First-principles data

crystal, space group, case, measured, theory, remark, result
monoclinic ScGa2AlO6, "Cm, no. 8", under 10 GPa, -, GLLB-SC, -, electron effective mass 0.40 mₑ
orthorhombic LaHfNO2, "Pmma, no. 51", under 6 GPa, -, revTPSS, -, electron effective mass 0.48 mₑ
Ta2VAl9, Fmmm, -, -, MACE-MPA-0 (machine-learned potential), -, minimum optical phonon frequency ω_min at the Γ point (imaginary modes negative) 87.03 1/cm
trigonal NiRu2Al3, "P-3m1, no. 164", -, -, PBEsol, doubtful: it includes the strain energy of another functional's geometry, E_form -0.69 eV per atom
orthorhombic NbW3, "Cmmm, no. 65", -, -, PBEsol, -, E_form -0.05 eV per atom
tetragonal ordered Mg0.25Zn0.75O, "I-42m, no. 121", "+1.5% (100) biaxial strain, out-of-plane dimension fixed", -, PET-OMat-S (machine-learned potential), -, E(ε) − E(0) 4.452 meV per atom; mean in-plane stress (negative in compression) 3.720 GPa
rhombohedral perovskite lanthanum chromium oxide, -, +1.5% [0001] uniaxial strain, "unstrained LaCrO3 (Pnma): ordered moment 2.49 μB (powder, for Cr, neutron diffraction)", PBE, -, maximum local spin moment 2.759 μB
orthorhombic TaNbO5, "Pmm2, no. 25", +1% [001] uniaxial strain, -, PBE, -, electron effective mass 0.63 mₑ
trigonal ScBP2, "P3m1, no. 156", -, -, PBE+D3(BJ), -, E_form -0.45 eV per atom
HgCd3S2Se2, P3m1, +2% biaxial strain in the (0001) plane, -, PBE, -, E(ε) − E(0) 5.699 meV per atom; mean in-plane stress (negative in compression) 1.583 GPa
zinc blende cadmium sulphide, "F-43m, no. 216", -, volume 24.81 Å³/atom (diffraction), AM05, -, average volume per atom 25.1 Å3/atom
trigonal magnesium germanium nitride (MgGeN2), "P3m1, no. 156", under 6 GPa, "MgGeN2 (Pna21): band gap 4.28 eV (film, optical transmittance)", PBE, -, computed electronic band gap 0.47 eV
tetragonal ordered Ga0.8Al0.2As, "I-4, no. 82", -, -, PBE, doubtful: it includes the strain energy of another functional's geometry, E_form -0.37 eV per atom
Sr2Fe3O5, P2/m, -, -, PBE+U, -, total magnetic moment per atom 0.00 μB per atom
zinc blende Si0.5Ge0.5, -, "+1.5% (001) biaxial strain, out-of-plane dimension fixed", -, PET-MAD-S 1.6 (machine-learned potential), -, E(ε) − E(0) 5.283 meV per atom; mean in-plane stress (negative in compression) 2.541 GPa
cubic LiZrPt2, "Fm-3m, no. 225", under 6 GPa, -, PBEsol, -, average volume per atom 15.4 Å3/atom
hexagonal Ga2NP, "P-6m2, no. 187", -, -, PBE+D3(BJ), doubtful, average volume per atom 17.1 Å3/atom
tetragonal PZO (PbZrO3), "P4mm, no. 99", lattice fixed to that of PbTiO3, -, rev-vdW-DF2, without LO-TO splitting, top zone-centre optical mode 723 1/cm
cubic AlLaO3, "Pm-3m, no. 221", -, "AlLaO3 (R-3c): band gap 5.6 eV (single crystal, optical measurement)", GW (G0W0@PBE), -, computed electronic band gap 4.74 eV
orthorhombic Ru3O8, "Cmmm, no. 65", -, -, PBE, -, E_form -0.76 eV per atom
rhombohedral boron subphosphide (B6P), "R-3m, no. 166", under 3 GPa, -, r²SCAN, -, average volume per atom 8.6 Å3/atom
HfZrN2, P4/mmm, -, -, PBEsol, -, bulk elastic modulus 281 GPa
trigonal Sc2GaAl3N6, "P3m1, no. 156", -, -, PET-OMAD-S+D3(BJ) (machine-learned potential), -, C44 142.2 GPa; Poisson's ratio (Voigt–Reuss–Hill average) 0.211; longitudinal sound speed in the polycrystalline material 9.665 km s⁻¹; transverse wave speed cT in a polycrystalline solid 5.848 km s⁻¹; θD^el 917.5 K
orthorhombic MoAg, "Cmmm, no. 65", -, -, MACE-MPA-0 (machine-learned potential), -, average volume per atom 16.6 Å3/atom
GeS2, -, "sheet, +0.8% biaxial strain in its plane", -, PBE, -, IP 5.75 eV
WSSe, -, "isolated sheet, in-plane strain: +1%, biaxial", -, PBE, without LO-TO splitting, top zone-centre optical mode 398 1/cm
orthorhombic ordered AlP0.25As0.75, "Amm2, no. 38", -, -, GFN1-xTB (tight binding), -, average volume per atom 21.5 Å3/atom
Ti2VS4Se2, -, isolated sheet, -, PBE, -, average nearest-neighbor distance ⟨dNN⟩ 2.422 angstrom; vertical height h between the lowest and highest atoms 3.043 angstrom; unit-cell parameter a 3.386 angstrom; cell length b 17.62 angstrom; avg. NN distance at the Ti site (6 neighbors) 2.476 angstrom
orthorhombic ordered Mg0.5Zn0.5O, "Cmmm, no. 65", "input structure: orthorhombic Cmmm, polymorph 1", -, LDA, without LO-TO splitting, top zone-centre optical mode 615 1/cm
half-Heusler HfNiSi, -, -, -, HSE06, -, "computed direct gap Eg,dir 1.609 eV"
rhombohedral sodium hexafluorobismuthate (NaBiF6), "R-3, no. 148", -, -, SCAN, -, computed electronic band gap 3.81 eV
tetragonal BaFe2F8, "I422, no. 97", -, -, PBE+U, -, unit-cell parameter a 5.358 angstrom; unit cell dimension c 12.47 angstrom